Computed values

According to r2SCAN with independent particles and rev-vdW-DF2's gap, where absorption reaches 1 per μm, magnesium indium telluride (MgIn$_2$Te$_4$) (P$\bar{4}$2m, #111) has a photon energy at which the absorption coefficient reaches 1 μm⁻¹ of 0.93 eV. According to r2SCAN+rVV10, MgCl$_2$·2H$_2$O (C2/m, #12) has a volume of 12.2 Å3/atom. In experiments on it, the volume is 12.65 Å³/atom (298 K, diffraction). According to r2SCAN+rVV10, BaTeCl$_6$ (R$\bar{3}$, #148) has a volumetric mass density of 3.25 g/cc, an energy above the lowest-energy combination of other phases of 74 meV per atom and a crystal binding energy relative to isolated atoms of 3.14 eV atom⁻¹. At the DFT (r2SCAN) level, CaErGa (Pnma) shows a volume of 26.9 Å3/atom. At the hybrid DFT (HSE06) level, Ba$_2$TiPoO$_6$ (R$\bar{3}$, #148) shows a computed direct gap E$_g$^dir of 3.35 eV, a volumetric mass density of 7.12 g/cc and an energy above the lowest-energy combination of other phases of 29 meV per atom. At the DFT (PBEsol) level, ScAl$_2$Si$_2$ (P$\bar{3}$m1, #164) shows a heat of formation of -0.32 eV atom⁻¹. At the DFT (r2SCAN) level, KCu3Se2 (C2/m) shows a volume of 19.6 Å3/atom. At the r2SCAN+rVV10 level, potassium iodate (KIO$_3$) (Cm, #8) shows a volumetric mass density of 4.15 g/cc, an energy above the lowest-energy combination of other phases of -99 meV per atom and a crystal binding energy relative to isolated atoms of 3.23 eV atom⁻¹. As measured, KIO3 (monoclinic) has a density of 3.93 g/cm³ (305 K). At the r2SCAN+D4 level, Hg$_4$As$_2$ICl (Pmma, #51) shows a volume of 32.3 Å3/atom. At the HSE06 with spin-orbit coupling level, K2PdPt2Se4 (Fmmm) shows an offset of the smallest direct gap above the band gap from the HSE06 hybrid functional with spin-orbit interaction of 0.00 eV. According to DFT (r2SCAN), BaPd$_2$ (P6$_3$/mmc, #194) has a volume of 21.7 Å3/atom. According to r2SCAN+rVV10, HgMnS$_2$ (R3m, #160) has a largest atomic magnetic moment of 4.15 Bohr magnetons, a μ$_{0M}$ of 0.00 T and an energetic preference for ferromagnetism over the lowest-lying alternative ordering of -90 meV per magnetic atom.